When Ru2Co3Ni3 [P-4m2] is calculated with DFT-PBEsol, the DOS within ~0.2 eV of E_F is 1.585 states/eV per atom and the spin polarization P close to the Fermi level is -6.49 %.
When MgCu4O5 [R3m] is calculated with DFT-PBE, the heat of formation is -0.87 eV per atom.
When Si3C2Ge [Imm2, no. 44] ((001) biaxial strain, ε = -2%) is calculated with DFT (r2SCAN), the longest center-to-vertex distance in the Si coordination polyhedron is 1.922 angstrom and the lattice strain perpendicular to the (001) planes is 1.421 %.
When Zr2Hf3S3Se7 [P3m1, no. 156] ((0001) biaxial strain, ε = +1.5%) is calculated with DFT (LDA), the theoretical band gap is 0.39 eV.
We ran rev-vdW-DF2 on MgPb2S2Se [P-3m1, no. 164] (ε_biax = +3% in the (0001) plane, all other strains zero) (remark: doubtful) and found that its lowest optical phonon frequency at Γ (imaginary shown as negative) is -253.4 1/cm.
We ran PET-OMAD-S (machine-learned potential) on AlIn2Sb3 [I-4m2, no. 119] and found that its cell volume per atom is 32.6 A^3/atom.
When Cu2Pt [P-3m1, no. 164] ((0001) biaxial strain, ε = +0.5%) is calculated with SCAN, the theoretical band gap is 0.00 eV.
When double perovskite NbScBa2O6 [Fm-3m, no. 225] ((001) biaxial strain, ε = -0.8%) is calculated with hybrid DFT (HSE06), the theoretical band gap is 4.23 eV.
We ran MACE-MPA-0 (machine-learned potential) on TiNbAl6 [C2/m] (+2% biaxial strain in the (100) plane) and found that its energy difference ΔE with respect to the unstrained lattice is 11.93 meV atom⁻¹ and its ⟨σ_∥⟩ (tension positive) is 5.869 GPa.
When B2 MgAg [Pm-3m] is calculated with LAK, the DOS within ~0.4 eV of E_F is 0.280 states/eV per atom.
When Ta3NbO10 [Pm] (-1% uniaxial strain along [010]) is calculated with DFT-PBE, the cell volume per atom is 14.0 A^3/atom.
We ran PET-OMat-S (machine-learned potential) on TiSnC2 [R-3m, no. 166] ((0001) biaxial strain, ε = -1.2%) and found that its energy difference ΔE with respect to the unstrained lattice is 3.865 meV atom⁻¹ and its ⟨σ_∥⟩ (tension positive) is -4.478 GPa.
When B20 nickel monosilicide is calculated with DFT (r2SCAN), the cell volume per atom is 11.1 A^3/atom. In experiments on NiSi (Pnma), the volume is 12.09 Å³/atom (diffraction).
We ran DFT-PBEsol on YCuSe2 [P21/c] and found that its theoretical smallest direct gap is 0.835 eV.
When Cr4MgSe8 [R3m, no. 160] is calculated with hybrid DFT (HSE06), the maximum local spin moment is 3.237 μ_B.
When ZnMg [Pm-3m, no. 221] (at 5 GPa) is calculated with MACE-MPA-0 (machine-learned potential), the cell volume per atom is 16.3 A^3/atom.